Computed values

When Ti5Ag4 (P4/nmm) is calculated with r²SCAN, the V/N is 17.1 Å3/atom.
We ran r²SCAN on the Mn2C (100) surface (I41/amd) and found that its E_vac − E_F is 4.31 eV.
We ran r²SCAN on TiHg (P4/nmm) and found that its maximum on-site magnetic moment is 0.65 μ_B, its magnetisation μ_0M is 0.00 T, its unsigned degree of spin polarisation at E_F is 0.00 % and its E(lowest non-FM order) − E(FM) is -10 meV per magnetic atom.
We ran r²SCAN on ordered Hf0.5Zr0.5NiGe (P-4m2) and found that its V/N is 16.6 Å3/atom.
We ran HSE06+D3 on PtMo17S36 (Amm2) and found that its theoretical density is 5.48 g/cm^3 and its energy relative to competing phases is 79 meV atom⁻¹.
We ran r2SCAN+rVV10 on Cs2InAsTe (Pmna) and found that its bulk modulus K is 15 GPa.
We ran HSE06 on PbI2 (Fd-3m) (carriers: holes) and found that its HSE06 hole effective mass along the lightest direction is 2.78 m₀, its largest principal hole effective mass (HSE06) is 2.78 m₀, its assured valence-band density of states effective mass at the HSE06 level is 10.82 m₀, its hole Fermi surface complexity factor (HSE06) is 7.7, its assured hole complexity factor calculated with the HSE06 hybrid functional is 7.7 and its minimum same-k energy spacing between the topmost valence band and the next near the valence band maximum in HSE06 is 0.12 eV.
When BeCo2O4 (Pnma) is calculated with r2SCAN+U, the V/N is 8.1 Å3/atom.
We ran r²SCAN on BaSrYCu4O8 (Amm2) and found that its V/N is 13.1 Å3/atom.
When the TiTa3S6 (011) surface (Cmcm) is calculated with r2SCAN+rVV10, the specific surface energy is 1.11 J m⁻².
We ran a Pourbaix diagram (r2SCAN, with tabulated energies of ions and oxides) on ThB2O5 (P3121) (pH: 7) and found that its Pourbaix decomposition energy at pH 7 and 1.23 V is 0.09 eV/atom, its mole fraction of constituent elements other than O and H leached or evolved as gas at 1.23 V, pH 7 is 67 % and its volume of O-bearing solid corrosion products normalized to the volume of material consumed (pH 7, 1.23 V) is 0.6.
When CHS3 (P21) is calculated with r2SCAN+rVV10, the calculated bandgap energy is 1.18 eV.